Simulation summary

LDA predicts that Sn5Ge7 (P3) has an atomic volume of 26.3 A^3/atom.
LDA predicts that CuPt-ordered In2AsSb has an E_f of -0.13 eV per atom.
PBEsol gives CdSnCuO3 (Pmm2) an atomic volume of 17.3 A^3/atom.
PBE+U gives Na2Ni2F7 (Imma) an atomic volume of 12.6 A^3/atom.
PBEsol predicts that NaKHgTe2 (P-4m2) (remark: without LO-TO splitting) has an ω_max(Γ) of 158 cm⁻¹.
PBE gives SnSiO4 (F-43m) (remark: doubtful) an E_f of -1.98 eV per atom.
PBE predicts that CuBi2AlSe5 (P3m1) (remark: doubtful: it includes the strain energy of another functional's geometry) has an E_f of -0.36 eV per atom.
PBE predicts that CoRu3Si8 (Pm-3m) has an atomic volume of 14.7 A^3/atom.
SevenNet-l3i5 (machine-learned potential) gives TbTe (P-6m2) an atomic volume of 29.9 A^3/atom. Experiment gives TbTe (Fm-3m) a volume of 28.40 Å³/atom (diffraction).
PBEsol predicts that CoNi4Si10 (I4/m) ((001) biaxial strain, ε = +1%) has an atomic volume of 12.9 A^3/atom.
LAK predicts that LiLaBi2O7 (I-4m2) (in the LiLaNb2O7 lattice) (remark: doubtful) has a near-Fermi-level density of states (DOS, window half-width ≈ 0.4 eV) of 0.047 states/eV per atom.
LDA predicts that Y3In2Al2GaN8 (Cm) (+1.2% uniaxial strain along [100]) has a calculated minimum direct band gap of 1.357 eV.
PBEsol gives Al4AsSb3 (R3m) ((0001) biaxial strain, ε = +3%) a strain perpendicular to the (0001) plane of -1.611 %.
PBE gives VO2 (I4/mmm) (FM state) (remark: doubtful: it includes the strain energy of another functional's geometry) an E_f of -2.37 eV per atom. Experiment gives VO2 (P21/c) a formation enthalpy of -713 kJ/mol (298 K).
rigid-ion Morse (force field) gives cubic BaTiO3 (Pm-3m) (started as Pmmm) a Voigt–Reuss–Hill shear modulus of 87.76 GPa, an isotropic Young's modulus in the Voigt–Reuss–Hill (VRH) scheme of 223.2 GPa, an elastic stiffness coefficient c11 of 227.5 GPa, an elastic stiffness coefficient c12 of 130.5 GPa, an elastic stiffness coefficient c44 of 130.5 GPa and a total-energy difference E − E_Pm-3m of 0.00 meV/atom. Experimentally, it has a Young's modulus of 120 GPa (cubic, ceramic, above Tc), a C11 of 214 GPa (cubic), a C12 of 140 GPa (cubic) and a C44 of 108 GPa (cubic, single crystal, paraelectric phase). Experimentally, BaTiO3 (P4mm) has a shear modulus of 37 GPa (298 K).
r2SCAN predicts that WMoN2 (Imm2) ((010) biaxial strain, ε = +0.8%) has an atomic volume of 10.2 A^3/atom.
rVV10 predicts that PbGeCTe (R3m) (remark: doubtful) has an atomic volume of 28.4 A^3/atom.
PET-OMat-S (machine-learned potential) predicts that RuCuAl12 (Amm2) (P = 10 GPa) (remark: without LO-TO splitting) has an ω_max(Γ) of 474 cm⁻¹.
PBEsol gives Al3GaN4 (P3m1) an atomic volume of 10.7 A^3/atom.
PBE predicts that Cs2CuBiI6 (P4/mmm) has an E_f of -0.92 eV per atom.
MACE-MPA-0 (machine-learned potential) predicts that LaLuAl2O6 (I-42m) (remark: without LO-TO splitting) has an ω_max(Γ) of 748 cm⁻¹.
PET-MAD-S 1.6 (machine-learned potential) predicts that Co2InSb (P2_1) (uniaxially strained by -1.5% along [001]) has an atomic volume of 15.2 A^3/atom.
PBE gives Ta2Nb2AsP3 (Pmm2) (remark: doubtful: the k-mesh, or the interpolation on it, may be too coarse) a near-Fermi-level density of states (DOS, window half-width ≈ 0.2 eV) of 0.122 states/eV per atom.
r2SCAN predicts that hexagonal Na3Sb ((0001) biaxial strain, ε = +0.75%) has a calculated minimum direct band gap of 0.961 eV. In the lab, Na3Sb (hexagonal, Na3As type, P63/mmc) shows a band gap of 1.1 eV (n-type).